Within HSE06 hybrid DFT, AsHSr (P2$_{1}$/m, no. 11) (-1.6% biaxial strain parallel to (010)) is found to have a calculated minimum direct energy gap of 1.303 eV, an energy difference ΔE with respect to the unstrained lattice of 2.514 meV atom⁻¹ and a mean in-plane stress (negative in compression) of -1.154 GPa. Within HSE06 hybrid DFT, O$_{4}$SnZr (Cmmm, no. 65) is found to have a calculated minimum direct energy gap of 3.885 eV. Within DFT-LDA, AsGaO$_{3}$ (R3m, no. 160) is found to have a calculated minimum direct energy gap of 3.424 eV. Within HSE06 hybrid DFT, HP3-silicon disulfide is found to have a calculated minimum direct energy gap of 4.345 eV. Within DD-RSH-CAM, YVS4 (P-1) (at 1 GPa) is found to have a calculated minimum direct energy gap of 2.900 eV. Within revPBE0+SOC, WMo3Se4Te4 (P3m1) (+2.25% shear strain between [1-100] and [11-20]) is found to have a calculated minimum direct energy gap of 1.139 eV. Within M06-HF, antiferroelectric potassium cyanide is found to have a calculated minimum direct energy gap of 13.55 eV. InO$_{8}$ScW$_{2}$ (P-3m1, no. 164) (under 2 GPa pressure) was studied in CAM-B3LYP, where its calculated minimum direct energy gap equals 7.086 eV. AsCs$_{2}$F$_{6}$Rb (Fm-3m, no. 225) (+1.6% [110] uniaxial strain, lateral dimensions fixed) was studied in DD-RSH-CAM, where its calculated minimum direct energy gap equals 8.524 eV. In experiments on unstrained ZnS (2H, P63mc), the band gap is 3.91 eV (2 K, gap at Gamma). Within SCAN0, 2H-zinc sulfide (uniaxial strain ∥ [1-100]: +0.75%) is found to have a calculated minimum direct energy gap of 4.406 eV. Within DFT-LDA, CaO$_{6}$SnY$_{2}$ (R3, no. 146) (+3% biaxial strain parallel to (10-10)) is found to have a calculated minimum direct energy gap of 3.350 eV. Measurements on GaTe (P63/mmc) find a smallest direct gap of 1.45 eV (film, optical transmission). β-gallium telluride was studied in HSE06+D3, where its calculated minimum direct energy gap equals 1.495 eV.